{"formula": "ordered Zn2BiI0.5Br0.5", "sg": "I-4", "xc": "DFT (LDA)", "volume [Å³ per atom]": 29}
{"formula": "Zr3N4", "sg": "R-3m", "case": "-1.6% biaxial strain in the (0001) plane", "xc": "DFT (LDA)", "volume [Å³ per atom]": 12, "experiment": "unstrained Zr3N4 (I-43d): volume 10.94 Å³/atom (diffraction)"}
{"formula": "Hf1 S4 Se1", "sg": "P-1", "xc": "optB88-vdW", "volume [Å³ per atom]": 22}
{"formula": "ordered ZnS0.25Se0.5Te0.25", "sg": "P-4m2", "xc": "DFT (r2SCAN)", "volume [Å³ per atom]": 23}